Simulation summary

crystal & symmetry & case & functional & remark & result & measured \\
\hline
3R-molybdenum disulfide & R3m & 2D form, 4-layer-thick film & PBE+D3(BJ) & doubtful & ionisation energy 5.06 eV & MoS2 (2H monolayer, P63/mmc): ionisation energy 6.02 eV (monolayer, UPS) \\
alpha-quartz GeO2 & P3121 & (0001) surface, 9.4 Å film & DFT-PBE & - & electron affinity χ 5.09 eV & - \\
β-indium(I) chloride & - & neutral Cl-site vacancy ($\mathrm{V_{Cl}}$), 24-atom cell, Cl-rich growth conditions & DFT-PBE & - & formation energy 2.91 eV & - \\
TiNbN$_{2}$ & I4$_{1}$/amd & (001) surface, thickness t = 6.4 Å & optB86b-vdW & doubtful & E$_{vac}$ − E$_{F}$ 3.13 eV & - \\
In$_{3}$Ga$_{2}$As$_{5}$ & I$\bar{4}$m2 & (100) surface, thickness t = 4.3 Å & DFT (LDA) & doubtful: it includes the strain energy of another functional's geometry & E$_{surf}$ 0.56 J m-2 & - \\
WGeSi & Cmcm & - & DFT-PBEsol & - & heat of formation -0.22 eV atom⁻¹ & - \\
MgH$_{2}$O$_{2}$ & - & Li-on-Mg substitution ($\mathrm{Li_{Mg}}$) in a sheet, 1 of 7 replaced & DFT-r2SCAN & doubtful: it includes the strain energy of another functional's geometry & substitution energy 4.74 eV & - \\
tantalum pentoxide (Ta$_{2}$O$_{5}$) & Cmmm & (110) surface, thickness t = 7.3 Å & PBE0@PBE & - & theoretical minimum direct energy gap 6.058 eV & bulk Ta2O5 (Amm2): band gap 4.0 eV (powder, diffuse reflectance) \\